Calculated properties

GGA-PBEsol predicts that Ga6AlSb6As [R3m] (at 2 GPa) has an atomic volume of 26.9 Å3/atom.
MACE-MPA-0 (machine-learned potential) predicts that Pd5Ag2As [I4/mmm] ((110) biaxial strain, ε = -0.75%) (remark: doubtful: it relaxed to a cell whose proportions differ from the given one's by over 8%) has an atomic volume of 16.0 Å3/atom.
r²SCAN gives Rh8Ni [I4/mmm] (at 4 GPa) an atomic volume of 13.3 Å3/atom.
LDA+SOC predicts that TiCoPtCu [Pmmm] (at 6 GPa) has an atomic volume of 12.0 Å3/atom.
r²SCAN gives CoTe [I4/m] an atomic volume of 19.2 Å3/atom.
GGA-PBEsol predicts that Sn2GeSeTe2 [P3m1] (-3% biaxial strain in the (0001) plane) has an atomic volume of 27.2 Å3/atom.
GGA-PBEsol predicts that In5AlP2As4 [P4mm] (-1% strain applied along the [110] axis) has an atomic volume of 21.1 Å3/atom.
PET-MAD-S 1.6 (machine-learned potential) predicts that HfSi4C4Sn [Cm] (-1.5% biaxial strain in the (001) plane) has an atomic volume of 13.4 Å3/atom.
PET-MAD-S 1.6 (machine-learned potential) predicts that RbMgLiTe2 [I-4m2] has an atomic volume of 32.1 Å3/atom.
Measurements on unstrained NbCo2 (Fd-3m) find a volume of 12.95 Å³/atom (diffraction). GGA-PBEsol predicts that C15 NbCo2 [Fd-3m] (-2.4% strain applied along the [111] axis) has an atomic volume of 12.1 Å3/atom.
GAM predicts that K2RuCl6 [P-3m1] has an atomic volume of 27.3 Å3/atom.
Experimentally, unstrained Sr2Ta2O7 (Cmc21) has a volume of 13.84 Å³/atom (diffraction). SevenNet-l3i5 (machine-learned potential) predicts that Sr2Ta2O7 [Cmc2_1] (+1.5% strain applied along the [010] axis) has an atomic volume of 14.6 Å3/atom.
GGA-PBEsol predicts that Sr4Zr4O11 [Amm2] has an atomic volume of 14.5 Å3/atom.
PET-OMat-S (machine-learned potential) predicts that ordered MgS0.25Se0.75 [P3m1] has an atomic volume of 25.9 Å3/atom.
r²SCAN gives Zr4Fe2Pt2SbAs3 [C2] an atomic volume of 18.6 Å3/atom.
GGA-PBEsol predicts that Cu2HgTiS4 [I-42m] (+1.5% strain applied along the [100] axis) has an atomic volume of 19.7 Å3/atom.
r²SCAN predicts that Al4B3As7 [R3m] has an atomic volume of 19.0 Å3/atom.
GGA-PBEsol gives Rb2SrSn2Te4 [C2/m] an atomic volume of 37.3 Å3/atom.
PET-OMat-S (machine-learned potential) gives RbPbTe2 [I4/mcm] an atomic volume of 39.5 Å3/atom.
rev-vdW-DF2 predicts that Hf4SnSe5Te5 [P3m1] has an atomic volume of 27.8 Å3/atom.
SevenNet-l3i5 (machine-learned potential) predicts that SrLaCd2Si2 [Pmma] has an atomic volume of 25.7 Å3/atom.
rev-vdW-DF2 gives IrTe6Br3 [R-3c] an atomic volume of 31.1 Å3/atom.
PET-OMat-S (machine-learned potential) gives CoPt3Ni2Si3 [Imm2] an atomic volume of 13.6 Å3/atom.
MACE-MPA-0 (machine-learned potential) predicts that InGaP2 [P3m1] (+1.5% biaxial strain in the (0001) plane) has an atomic volume of 24.4 Å3/atom.